tetragonal SnF2 (biaxially strained by +2% in the (001) plane) was studied in LAK, where its calculated minimum direct band gap equals 4.227 eV. GeBi3SbTe7 [P3m1] (biaxially strained by -0.75% in the (0001) plane) was studied in rVV10, where its calculated minimum direct band gap equals 0.366 eV. ZrSiO4 [Cmmm] was studied in GW (G0W0 from PBE), where its calculated minimum direct band gap equals 3.209 eV. Within DFT-r2SCAN, ferroelectric LiNbO3 [R3c] (-2.4% biaxial strain in the (11-20) plane) is found to have a calculated minimum direct band gap of 3.859 eV. When unstrained LiNbO3 (R3c) is measured, the smallest direct gap is 4.12 eV (optical absorption). Ca2ZrSnO6 [Amm2] was studied in HSE06@PBE, where its calculated minimum direct band gap equals 4.978 eV. Pb2F2ClBr [P4mm] (+3% uniaxial strain along [100], other dimensions held) was studied in DFT-r2SCAN, where its calculated minimum direct band gap equals 3.414 eV. ScAlN2 [P3m1] was studied in DFT (LDA), where its calculated minimum direct band gap equals 3.178 eV. Within PBE0, Tl4PbTe3 [I4/mcm] (biaxially strained by +0.75% in the (001) plane) is found to have a calculated minimum direct band gap of 1.163 eV. Experimentally, unstrained Tl4PbTe3 (tetragonal, I4/mcm) has a band gap of 0.19 eV (single crystal, ellipsometry / UV-vis diffuse reflectance). KNbO3 [P4mm] (uniaxial strain ε = -1% along [100]) was studied in HSE06@PBE, where its calculated minimum direct band gap equals 4.387 eV. Hf2SnSiO8 [P-1] (+0.5% biaxial strain in the (010) plane) was studied in DFT-PBEsol, where its calculated minimum direct band gap equals 2.913 eV. Ag4ClI3 [P3m1] (uniaxial strain ε = +1% along [11-20]) was studied in PBE0@PBE, where its calculated minimum direct band gap equals 2.830 eV. CuAgB2H8 [P3m1] was studied in GW (G0W0 from PBE), where its calculated minimum direct band gap equals 3.748 eV.